{"compound": "Pt3SSe5", "space_group": "P3m1", "method": "r2SCAN+D3(BJ)", "lattice constant a [Å]": 3.697, "lattice constant c [Å]": 15.67, "density [g/cm³]": 9.059, "mean distance to the nearest neighbour [Å]": 2.489}
{"compound": "orthorhombic Cu2SiS3", "space_group": "Cmc21, orthorhombic", "system": "+0.75% biaxial strain parallel to (010)", "lab value": "Cu2SiS3 (high-temperature form, Cmc21): a = 3.684, c = 6.004 Å (298 K, on the paper's own axes); unstrained Cu2SiS3 (high-temperature form, Cmc21): density 3.81 g/cm³", "method": "DFT-r2SCAN", "lattice constant a [Å]": 10.99, "lattice constant b [Å]": 6.315, "lattice constant c [Å]": 6.087, "density [g/cm³]": 3.951, "mean distance to the nearest neighbour [Å]": 2.176, "shortest distance from Cu to its first shell of neighbours [Å]": 2.276}
{"compound": "tetragonal LaYRu2Si2", "space_group": "P4mm, tetragonal", "method": "DFT-r2SCAN", "lattice constant a [Å]": 4.230, "lattice constant c [Å]": 6.858, "density [g/cm³]": 6.579, "mean distance to the nearest neighbour [Å]": 2.623}
{"compound": "cubic SiC2N4", "space_group": "Pn-3m, cubic", "system": "P = 1 GPa", "method": "DFT-r2SCAN", "lattice constant a [Å]": 6.622, "density [g/cm³]": 1.237, "mean distance to the nearest neighbour [Å]": 1.265, "shortest distance from N to its first shell of neighbours [Å]": 1.198, "longest distance from N to its first shell of neighbours [Å]": 1.198, "change in volume [%]": -0.883}
{"compound": "HfZrCGe", "space_group": "P-6m2", "method": "DFT-r2SCAN", "lattice constant a [Å]": 3.318, "lattice constant c [Å]": 13.59, "density [g/cm³]": 9.085, "mean distance to the nearest neighbour [Å]": 2.432}
{"compound": "orthorhombic Ti3Nb", "space_group": "Amm2, orthorhombic", "method": "DFT-r2SCAN", "lattice constant a [Å]": 9.221, "lattice constant b [Å]": 3.132, "lattice constant c [Å]": 4.827, "density [g/cm³]": 5.635, "mean distance to the nearest neighbour [Å]": 2.813}
{"compound": "orthorhombic MgVO3", "space_group": "Cmcm, orthorhombic", "system": "-1% strain applied along the [001] axis", "method": "DFT-HSE06", "lattice constant a [Å]": 5.257, "lattice constant b [Å]": 10.12, "lattice constant c [Å]": 5.165, "density [g/cm³]": 2.979, "mean distance to the nearest neighbour [Å]": 1.815, "shortest distance from V to its first shell of neighbours [Å]": 1.635}
{"compound": "tetragonal DyTi2Co2", "space_group": "I4/mmm, tetragonal", "system": "+0.75% strain applied along the [100] axis", "method": "DFT-PBEsol", "lattice constant a [Å]": 4.099, "lattice constant c [Å]": 9.706, "density [g/cm³]": 7.658, "mean distance to the nearest neighbour [Å]": 2.490, "shortest distance from Co to its first shell of neighbours [Å]": 2.248, "longest distance from Co to its first shell of neighbours [Å]": 2.428}
{"compound": "In3GaSb4", "space_group": "I-42m", "method": "DFT-r2SCAN", "lattice constant a [Å]": 6.451, "lattice constant c [Å]": 12.89, "density [g/cm³]": 5.580, "mean distance to the nearest neighbour [Å]": 2.734}
{"compound": "Ta3AlC2 MAX phase", "lab value": "a = 3.09, c = 19.135 Å (293 K, diffraction), density 12.2 g/cm³ (theoretical density from lattice parameters)", "method": "DFT-r2SCAN", "lattice constant a [Å]": 3.087, "lattice constant c [Å]": 19.20, "density [g/cm³]": 12.44, "mean distance to the nearest neighbour [Å]": 2.301, "shortest distance from C to its first shell of neighbours [Å]": 2.187, "longest distance from C to its first shell of neighbours [Å]": 2.212}
{"compound": "tetragonal Ti2RuZn", "space_group": "P4/mmm, tetragonal", "method": "DFT-r2SCAN", "lattice constant a [Å]": 3.088, "lattice constant c [Å]": 6.217, "density [g/cm³]": 7.345, "mean distance to the nearest neighbour [Å]": 2.666, "mean distance from Ru to its 8 nearest neighbours [Å]": 2.652}
{"compound": "rhombohedral Cs4ZnAs2", "space_group": "R-3m, rhombohedral", "method": "DFT-HSE06", "lattice constant a [Å]": 6.309, "lattice constant c [Å]": 28.42, "density [g/cm³]": 3.797, "mean distance to the nearest neighbour [Å]": 3.105, "mean distance from As to its nearest neighbour [Å]": 2.311}
{"compound": "rhombohedral ScAl3 (scandium trialuminide)", "space_group": "R-3m, rhombohedral", "lab value": "ScAl3 (Pm-3m): density 3.032 g/cm³ (X-ray density)", "method": "DFT-r2SCAN", "lattice constant a [Å]": 5.768, "lattice constant c [Å]": 7.101, "density [g/cm³]": 3.066, "mean distance to the nearest neighbour [Å]": 2.884, "mean distance from Sc to its 12 nearest neighbours [Å]": 2.889}
{"compound": "tetragonal PdFeOTe", "space_group": "P4/nmm, tetragonal", "system": "P = 1.5 GPa", "method": "DFT-PBEsol", "lattice constant a [Å]": 3.856, "lattice constant c [Å]": 8.227, "density [g/cm³]": 8.305, "mean distance to the nearest neighbour [Å]": 2.319, "shortest distance from Pd to its first shell of neighbours [Å]": 2.701, "longest distance from Pd to its first shell of neighbours [Å]": 2.727}
{"compound": "rhombohedral SnHfO3", "space_group": "R3m, rhombohedral", "system": "starting from the R3m structure", "method": "DFT-r2SCAN", "lattice constant a [Å]": 5.868, "lattice constant c [Å]": 7.231, "density [g/cm³]": 7.975, "mean distance to the nearest neighbour [Å]": 2.058, "shortest distance from Sn to another atom [Å]": 2.213}
{"compound": "orthorhombic TiGaSi", "space_group": "Cmcm, orthorhombic", "system": "-2.4% biaxial strain parallel to (001)", "method": "DFT-r2SCAN", "lattice constant a [Å]": 3.558, "lattice constant b [Å]": 13.27, "lattice constant c [Å]": 3.669, "density [g/cm³]": 5.587, "mean distance to the nearest neighbour [Å]": 2.539, "shortest distance from Ga to its first shell of neighbours [Å]": 2.558}
{"compound": "monoclinic Li3TaO4 (trilithium tantalate)", "space_group": "C2/m, monoclinic", "system": "-1% biaxial strain parallel to (001)", "method": "DFT-r2SCAN", "lattice constant a [Å]": 9.723, "lattice constant b [Å]": 3.010, "lattice constant c [Å]": 5.127, "density [g/cm³]": 6.012, "mean distance to the nearest neighbour [Å]": 1.986, "shortest distance from O to its first shell of neighbours [Å]": 1.940}
{"compound": "rhombohedral Pb6CdSTe6", "space_group": "R3m, rhombohedral", "system": "-0.75% biaxial strain parallel to (0001)", "method": "DFT-HSE06", "lattice constant a [Å]": 4.475, "lattice constant c [Å]": 77.72, "density [g/cm³]": 7.957, "mean distance to the nearest neighbour [Å]": 3.149, "shortest distance from Pb to its first shell of neighbours [Å]": 3.024, "longest distance from Pb to its first shell of neighbours [Å]": 3.247}
{"compound": "monoclinic Pb2SiGe3", "space_group": "Cm, monoclinic", "system": "P = 2 GPa", "method": "DFT-r2SCAN", "lattice constant a [Å]": 13.95, "lattice constant b [Å]": 4.224, "lattice constant c [Å]": 6.037, "density [g/cm³]": 6.815, "mean distance to the nearest neighbour [Å]": 2.483, "shortest distance from Ge to its first shell of neighbours [Å]": 2.378}
{"compound": "tetragonal ZrTaV2Ge2", "space_group": "P4mm, tetragonal", "method": "DFT-r2SCAN", "lattice constant a [Å]": 3.643, "lattice constant c [Å]": 7.208, "density [g/cm³]": 9.016, "mean distance to the nearest neighbour [Å]": 2.612}
{"compound": "Cu2ZnTiS2Se2", "space_group": "Fmm2", "method": "DFT-HSE06", "lattice constant a [Å]": 7.771, "lattice constant b [Å]": 7.816, "lattice constant c [Å]": 10.91, "density [g/cm³]": 4.634, "mean distance to the nearest neighbour [Å]": 2.330}
{"compound": "Na3In2GaO6", "space_group": "P-31m", "system": "+1% uniaxial strain along [0001]", "method": "DFT-r2SCAN", "lattice constant a [Å]": 5.404, "lattice constant c [Å]": 5.713, "density [g/cm³]": 5.337, "mean distance to the nearest neighbour [Å]": 2.181, "shortest distance from In to its first shell of neighbours [Å]": 2.190, "longest distance from In to its first shell of neighbours [Å]": 2.190}
{"compound": "tetragonal NbPd5Zn", "space_group": "P4/mmm, tetragonal", "method": "DFT-r2SCAN", "lattice constant a [Å]": 3.981, "lattice constant c [Å]": 6.911, "density [g/cm³]": 10.47, "mean distance to the nearest neighbour [Å]": 2.594}
{"compound": "trigonal Sc2AlN3", "space_group": "P-3m1, trigonal", "system": "+2.4% biaxial strain parallel to (0001)", "method": "DFT-r2SCAN", "lattice constant a [Å]": 3.166, "lattice constant c [Å]": 7.466, "density [g/cm³]": 4.073, "mean distance to the nearest neighbour [Å]": 2.195, "shortest distance from Al to its first shell of neighbours [Å]": 2.144, "longest distance from Al to its first shell of neighbours [Å]": 2.144}
{"compound": "orthorhombic Ag2ZnIn", "space_group": "Fmmm, orthorhombic", "method": "DFT-r2SCAN", "lattice constant a [Å]": 5.904, "lattice constant b [Å]": 5.935, "lattice constant c [Å]": 8.130, "density [g/cm³]": 9.231, "mean distance to the nearest neighbour [Å]": 2.917, "mean distance from In to its 12 nearest neighbours [Å]": 2.932}
{"compound": "Cs3TaSe2Po2", "space_group": "Fmm2", "method": "DFT-PBEsol", "remark": "doubtful", "lattice constant a [Å]": 11.76, "lattice constant b [Å]": 13.27}
{"compound": "double perovskite strontium aluminum tantalate", "lab value": "a = 7.795 Å (polycrystal)", "method": "DFT-HSE06", "lattice constant a [Å]": 7.785, "density [g/cm³]": 6.747, "mean distance to the nearest neighbour [Å]": 2.089, "mean distance from Sr to its 12 nearest neighbours [Å]": 2.752}
{"compound": "trigonal La2YO3", "space_group": "P-3m1, trigonal", "system": "-2.4% biaxial strain parallel to (0001)", "method": "DFT-r2SCAN", "lattice constant a [Å]": 3.430, "lattice constant c [Å]": 9.220, "density [g/cm³]": 7.331, "mean distance to the nearest neighbour [Å]": 2.427, "shortest distance from O to its first shell of neighbours [Å]": 2.316, "longest distance from O to its first shell of neighbours [Å]": 2.691}
{"compound": "zincblende zinc monosulfide", "space_group": "F-43m, cubic", "lab value": "a = 5.409 Å (sphalerite, 298 K), density 4.1 g/cm³ (sphalerite)", "method": "DFT-r2SCAN", "lattice constant a [Å]": 5.389, "density [g/cm³]": 4.135, "mean distance to the nearest neighbour [Å]": 2.334, "mean distance from S to its 4 nearest neighbours [Å]": 2.334}
{"compound": "cubic Cu3SbS4", "space_group": "P-43m, cubic", "lab value": "Cu3SbS4 (famatinite, I-42m): density 4.687 g/cm³ (299 K, X-ray density)", "method": "DFT-r2SCAN", "lattice constant a [Å]": 5.372, "density [g/cm³]": 4.720, "mean distance to the nearest neighbour [Å]": 2.307}
{"compound": "monoclinic Y2SiTe", "space_group": "C2/m, monoclinic", "method": "DFT-r2SCAN", "lattice constant a [Å]": 6.031, "lattice constant b [Å]": 6.032, "lattice constant c [Å]": 5.994, "density [g/cm³]": 5.079, "mean distance to the nearest neighbour [Å]": 2.997, "mean distance from Te to its 6 nearest neighbours [Å]": 3.010}
{"compound": "costibite CoSbS", "space_group": "Pmn21", "lab value": "a = 3.608, b = 4.873, c = 5.852 Å (diffraction, on the paper's own axes), density 6.89 g/cm³ (costibite, calculated from cell, X-ray)", "method": "DFT-r2SCAN", "lattice constant a [Å]": 3.625, "lattice constant b [Å]": 4.844, "lattice constant c [Å]": 5.817, "density [g/cm³]": 6.919, "mean distance to the nearest neighbour [Å]": 2.350}